Calculated properties

[revPBE] Ba2MnHgS4 (P4/mmm, #123), +3% [100]/[001] shear strain: density of states within about 0.2 eV of the Fermi level = 0.229 states/eV per atom, spin polarisation near the Fermi level = -71.77 %, largest spin moment on one atom = 3.905 μB
[MACE-MPA-0 (machine-learned potential)] MgCdSiGeO6 (R3, #146), ε_biax = +0.75% in the (0001) plane: volume = 10.5 Å³ per atom
[PET-OMAD-S (machine-learned potential)] β-tin elemental silicon (I41/amd, #141), ε_biax = -1% in the (001) plane: volume = 14.9 Å³ per atom [measured: unstrained Si (Fd-3m): volume = 20.02 Å³/atom (300 K, diffraction)]
[rev-vdW-DF2] ordered CuS0.5Se0.5 (P3m1, #156), -1.5% strain along [11-20], no Poisson relaxation: calculated band gap = 0.00 eV
[PBE] aluminium trichloride (AlCl3) (R-3c, #167): calculated band gap = 3.15 eV
[WC] PbRuO2S (P4/mmm): calculated band gap = 0.00 eV
[GFN1-xTB (tight binding)] ordered Ge0.2Si0.8C (R3m, #160), at 3 gigapascals (remark: doubtful: it relaxed to a cell whose proportions differ from the given one's by over 8%): density of states within about 0.2 eV of the Fermi level = 0.269 states/eV per atom
[PBEsol] MnFeNi2 (I-4m2, #119) (remark: not the ground state): density of states within about 0.2 eV of the Fermi level = 0.947 states/eV per atom, mean Fermi velocity = 2.413 10⁵ m/s, spin polarisation near the Fermi level = -20.21 %, largest spin moment on one atom = 3.040 μB